First-principles data

- LiNiO2 [P4/mmm], on the lattice of LiTiO2: LAK (remark: doubtful) largest local magnetic moment (spin contribution) 1.433 Bohr magnetons
- K1 La1 O6 Ru2 [Amm2, orthorhombic], +4.5% biaxial strain in the (001) plane: GGA-PBEsol V/N 12.5 Å3/atom
- V3Co2NiSi3 [P3m1], +0.8% uniaxial strain along [1-100]: GGA-PBE average DOS within approximately ±0.2 eV of the Fermi level 0.498 states/eV per atom, spin polarization near the Fermi level 30.96 %, largest local magnetic moment (spin contribution) 0.441 Bohr magnetons, energy relative to the unstrained structure 0.544 meV atom⁻¹, applied uniaxial stress (σ > 0 for tension) 1.679 GPa
- ordered Sn0.125Si0.875C [R3m, rhombohedral], +1.2% shear strain between [0001] and [1-100]: revTPSS (remark: doubtful) effective mass of electrons 0.45 m₀
- ordered NbW0.5Mo0.5Se4 [Imm2, orthorhombic], +3% biaxial strain in the (010) plane, other dimensions held: PBE+D3(BJ) theoretical energy band gap 0.00 eV
- Co1 Ni1 O2 [R-3m, rhombohedral], on the lattice of PdCoO2: GGA-PBE (remark: doubtful) average DOS within approximately ±0.2 eV of the Fermi level 0.754 states/eV per atom, ⟨vF⟩ 1.537 10⁵ m/s, spin polarization near the Fermi level -29.56 %
- O6 Pb2 Sn1 Ti1 [R3m, rhombohedral]: r2SCAN+rVV10 theoretical energy band gap 2.94 eV
- cubic scandium nitride: GGA-PBEsol V/N 11.2 Å3/atom; vs experimental value: volume 11.39 Å³/atom (diffraction)